Computed values

Q: What does PBE+D3 give for monoclinic bismuth iron molybdate (remark: D3 may have made this false)?
A: The spin magnetic moment μS on the iron atom is 3.57 Bohr magnetons.

Task: estimate the r2SCAN+rVV10 result for GdNi [#63].
Answer: spin magnetic moment μS on the gadolinium atom 7.15 Bohr magnetons and spin magnetic moment μS on the nickel atom 0.16 Bohr magnetons
Measurements on it find an ordered moment of 0.11 μB (orthorhombic CrB type, for Ni, 25 K, Ni L2).

Task: estimate the PBE0 result for KBO₂ (potassium metaborate) [#167].
Answer: cell volume per atom 14.6 Å^3/atom
In the lab, it shows a volume of 14.37 Å³/atom (diffraction).

Q: What does PET-OMat (a learned potential that was trained on PBE), at its own relaxed structure and not DFT's give for WAl₄ [#8]?
A: The cell volume per atom is 16.1 Å^3/atom.

Q: What does HSE06 hybrid DFT give for SrHI₃O₉ [#14]?
A: The cell volume per atom is 15.5 Å^3/atom.

Task: estimate the r2SCAN+D4 result for cubic uranium nitride (remark: in its own antiferromagnetic order).
Answer: magnetic moment 0.00 μ_B/atom

Task: estimate the r2SCAN+rVV10 result for MgCu2-type lanthanum dialuminide.
Answer: formation energy -0.55 eV per atom
Experimentally, it has a formation enthalpy of -36 kcal/mol, or -0.52 eV/atom (298 K).

Q: What does an optimally tuned hybrid with spin-orbit coupling give for Hg₃Se₂Br₂ [#12] (geometry optimized at the r²SCAN+rVV10 level)?
A: The calculated E_gap is 3.00 eV.
In the lab, it shows a band gap of 2.22 eV (direct).

Q: What does revPBE+D3 give for otavite (CdCO3) [R-3c]?
A: The single-crystal elastic constant C33 is 93.0 GPa, the single-crystal elastic constant C44 is 33.8 GPa and the single-crystal elastic constant C66 is 42.8 GPa.

Q: What does DFT (PBEsol) give for Ce8Sb2S15 [I41cd]?
A: The cell volume per atom is 22.9 Å^3/atom.
Measurements on it find a volume of 24.67 Å³/atom (293 K, diffraction).

Task: estimate the HSE06 hybrid DFT result for Rh2S3 [Pbcn].
Answer: calculated E_gap 1.21 eV
As measured, it has a band gap of 0.8 eV (300 K, thermal activation).

Q: What does PBEsol, at 300 K with vibrations, on the crystal relaxed again in that give for layered LiCoO2 [R-3m]?
A: The cell volume per atom is 8.0 Å^3/atom.
Experiment gives it a volume of 8.06 Å³/atom (diffraction).

Task: estimate the rev-vdW-DF2 result for LaRu4Sb12 [Im-3].
Answer: lattice parameter a 9.353 Å
Experiment gives it a = 9.27 Å (X-ray diffraction).

Q: What does rev-vdW-DF2 give for MnB₄ (manganese tetraboride) [#14]?
A: The cell volume per atom is 7.2 Å^3/atom.
In experiments on MnB4 (C2/m), the volume is 7.33 Å³/atom (diffraction).

Q: What does G₀W₀@r2SCAN, plus r2SCAN's shift by spin-orbit coupling give for Cs₂ZnSn₃Se₈ [#19] (geometry optimized at the r²SCAN+rVV10 level)?
A: The calculated minimum direct energy gap is 2.40 eV.
Experimentally, it has a band gap of 2.12 eV (orthorhombic).

Q: What does r2SCANh give for Fe₄O₅ [#63]?
A: The effective isotropic shear modulus μ is 86.8 GPa, the Young's modulus of a randomly oriented polycrystal is 229 GPa, the ν_iso is 0.318, the single-crystal elastic constant C11 is 380 GPa, the single-crystal elastic constant C12 is 144 GPa and the single-crystal elastic constant C13 is 130 GPa.